Calculated properties

| Formula | Space group | experiment | Theory | Remark | Result |
|---|---|---|---|---|---|
| ZrPtS2Se2 | Pm | - | PBE+D3(BJ) | - | G_Hill 26.27 GPa; Young's modulus (Voigt–Reuss–Hill average) 65.55 GPa; Poisson's ratio from the Hill-averaged bulk and shear moduli 0.247 |
| GeZrO4 | #125 | - | SevenNet-0 (machine-learned potential) | - | G_Hill 70.28 GPa; Young's modulus (Voigt–Reuss–Hill average) 190.8 GPa; max. Γ phonon freq. (computed cell) 758.6 cm^-1; Poisson's ratio from the Hill-averaged bulk and shear moduli 0.358; longitudinal wave velocity of the polycrystalline aggregate 7.347 km/s; transverse elastic wave velocity in the polycrystal 3.459 km/s |
| MgSn5O6 | Pmm2 | - | MACE-MPA-0+D3(BJ) (machine-learned potential) | - | G_Hill 18.61 GPa; Young's modulus (Voigt–Reuss–Hill average) 49.81 GPa; Poisson's ratio from the Hill-averaged bulk and shear moduli 0.339 |
| Nb2Ta2BC | #164 | - | PET-OMAD-S (machine-learned potential) | - | G_Hill 80.66 GPa; Young's modulus (Voigt–Reuss–Hill average) 212.9 GPa; elastic stiffness constant C11 359.4 GPa; elastic stiffness constant C12 111.0 GPa; elastic stiffness constant C13 119.3 GPa; elastic stiffness constant C33 354.5 GPa |
| ordered NbAs1.5P0.5 | #12 | - | MACE-MPA-0 (machine-learned potential) | - | G_Hill 74.28 GPa; Young's modulus (Voigt–Reuss–Hill average) 191.3 GPa |
| PdCo2Fe3 | #65 | - | EAM (force field) | doubtful: it relaxed to a cell whose proportions differ from the given one's by over 8% | G_Hill 62.82 GPa; Young's modulus (Voigt–Reuss–Hill average) 169.2 GPa; Poisson's ratio from the Hill-averaged bulk and shear moduli 0.347; longitudinal wave velocity of the polycrystalline aggregate 5.428 km/s; transverse elastic wave velocity in the polycrystal 2.630 km/s; elastic-constant Debye temperature T_D 385.0 K |
| Ge3HfSi2N8 | #5 | - | PET-MAD-S 1.6+D3(BJ) (machine-learned potential) | - | G_Hill 92.93 GPa; Young's modulus (Voigt–Reuss–Hill average) 237.7 GPa; max. Γ phonon freq. (computed cell) 943.8 cm^-1; Poisson's ratio from the Hill-averaged bulk and shear moduli 0.279; longitudinal wave velocity of the polycrystalline aggregate 7.071 km/s; transverse elastic wave velocity in the polycrystal 3.915 km/s |
| ordered TaAs1.5P0.5 | #12 | - | MACE-MPA-0 (machine-learned potential) | - | G_Hill 77.39 GPa; Young's modulus (Voigt–Reuss–Hill average) 197.2 GPa; max. Γ phonon freq. (computed cell) 278.7 cm^-1 |
| gallium phosphide | - | shear modulus = 58 GPa (zincblende, isotropic polycrystal average), Young's modulus = 142 GPa, C11 = 140 GPa, C12 = 62 GPa (zincblende, 300 K), C44 = 70.3 GPa (298 K), Poisson's ratio = 0.307 (zincblende) | PBE+D4 | - | G_Hill 53.65 GPa; Young's modulus (Voigt–Reuss–Hill average) 133.2 GPa; elastic stiffness constant C11 135.5 GPa; elastic stiffness constant C12 61.17 GPa; elastic stiffness constant C44 68.65 GPa; Poisson's ratio from the Hill-averaged bulk and shear moduli 0.242 |
| NiPtCo | #107 | - | PET-OMat-S (machine-learned potential) | - | G_Hill 97.44 GPa; Young's modulus (Voigt–Reuss–Hill average) 250.1 GPa; elastic stiffness constant C11 361.2 GPa; elastic stiffness constant C12 90.78 GPa; elastic stiffness constant C13 145.6 GPa; elastic stiffness constant C33 251.2 GPa |
| YB2C2 | #127 | shear modulus = 87 GPa (polycrystal), Young's modulus = 207 GPa (polycrystal) | PET-MAD-S 1.6 (machine-learned potential) | - | G_Hill 104.1 GPa; Young's modulus (Voigt–Reuss–Hill average) 261.2 GPa; elastic stiffness constant C11 451.6 GPa; elastic stiffness constant C12 212.7 GPa; elastic stiffness constant C13 71.99 GPa; elastic stiffness constant C33 192.9 GPa |
| NiPt2Pd3Si2Ge | #6 | - | MACE-MPA-0 (machine-learned potential) | - | G_Hill 45.83 GPa; Young's modulus (Voigt–Reuss–Hill average) 126.4 GPa; max. Γ phonon freq. (computed cell) 348.9 cm^-1; ΔE_mix vs. Pm Pd3Pt2NiGe3 and Pm Pd3Pt2NiSi3 -11.78 meV/atom; Poisson's ratio from the Hill-averaged bulk and shear moduli 0.379; longitudinal wave velocity of the polycrystalline aggregate 4.511 km/s |